crystal & space group & system & method & remark & result & measured \\
\hline
NaYS2 & R-3m & (11-20) surface, 4.0 Å film & BLYP & doubtful: it includes the strain energy of another functional's geometry & E_surf 0.56 J m-2 & - \\
Ru2PtNi(11-20) slab & P3m1 & 6.7 Å film & DFT (LDA) & doubtful: it includes the strain energy of another functional's geometry & E_surf 3.40 J m-2 & - \\
CdGeO3 & R-3c & (11-20) surface, 7.9 Å film & DFT-r2SCAN & - & E_surf 1.03 J m-2 & - \\
VPt3Se8 & P-3m1 & 2D form, 1 layer & PW91 & - & density of states within about 0.2 eV of the Fermi energy 0.323 states/eV per atom; near-E_F spin polarization 79.26 %; largest atomic spin magnetic moment 1.178 μ_B & - \\
ordered W0.5Mo0.5Pt & Pmm2 & - & AM05 & - & density of states within about 0.4 eV of the Fermi energy 0.650 states/eV per atom & - \\
ordered Ba0.5Sr0.5F2 & R-3m & - & DFT-PBE & - & conduction-band effective mass 0.50 m₀ & - \\
ordered In0.4Ga0.6P & Imm2 & - & PET-OMAD-S (machine-learned potential) & without LO-TO splitting & ω_max(Γ) 359 cm^-1 & - \\
Heusler Co2MnSi(110) slab & - & 3.9 Å film & DFT-PBEsol & - & work function 4.73 eV & - \\
ordered Zn0.25Cd0.75O & P-43m & - & DFT-r2SCAN & doubtful: it includes the strain energy of another functional's geometry & ΔH_f -1.27 eV atom⁻¹ & - \\
Ti6CN5 & P-1 & B(N) (site 1 of 3), 1 in 10 & r²SCAN+SOC & - & density of states within about 0.4 eV of the Fermi energy 0.351 states/eV per atom & - \\
BiAsSe2Te & R3m & 2D form, 1 layer & HSE06@PBE & - & computed energy band gap 1.51 eV & - \\
ZnSn2O5(001) slab & Cmcm & 5.2 Å film & rigid-ion Morse (force field) & - & E_surf 2.02 J m-2 & - \\
ScInO3 & R3c & - & MACE-MPA-0+D3(BJ) (machine-learned potential) & - & mean atomic volume 12.4 Å³/atom & - \\
BiSbTe3 & P2/m & - & PET-OMAD-S+D3(BJ) (machine-learned potential) & - & bulk elastic modulus 45 GPa & - \\
InGaS3(11-20) slab & R3c & 9.5 Å film & DFT-PBEsol & - & ionisation energy 6.48 eV & - \\
Ga2Al5 & R-3m & - & DFT-PBE & - & density of states within about 0.4 eV of the Fermi energy 0.407 states/eV per atom & - \\
SnF4 (tin tetrafluoride) & I4/mmm & 2D form, 3 layers & r²SCAN+D3(BJ) & - & electron affinity 7.03 eV & - \\
ordered W0.5Mo0.5O3 & Amm2 & 2D form, 2 layers & DFT (LDA) & doubtful & work function 8.28 eV & - \\
TaS2 (tantalum(IV) sulfide) & R-3m & 2D form, 1 layer & r²SCAN+D3(BJ) & - & density of states within about 0.2 eV of the Fermi energy 0.520 states/eV per atom & - \\
VPtNi & Imm2 & Li(Ni), 11.1% Li & DFT-r2SCAN & - & density of states within about 0.4 eV of the Fermi energy 0.775 states/eV per atom & - \\
bulk Janus 3R-MoSSe & - & 2D form, 3 layers & DFT (LDA) & doubtful & electron affinity 4.02 eV & - \\
ordered InGa0.5Al0.5O3 & R3 & v(In) (q = 0) (site 1 of 2), 40-atom cell, from the pure elements & MACE-MPA-0 (machine-learned potential) & - & E_form 6.61 eV & - \\
ordered GeS0.5Se0.5 & Pm & 2D form, 1 layer & HSE06@PBE & - & ionisation energy 4.84 eV & GeS0.5Se0.5 (alloy, Pnma): ionisation energy 5.6 eV (XPS) \\
MgRuSn4 & I4/mcm & Mg(i) (q = 0), 24-atom cell & DFT-PBE & - & maximum host-atom displacement 0.239 Å & - \\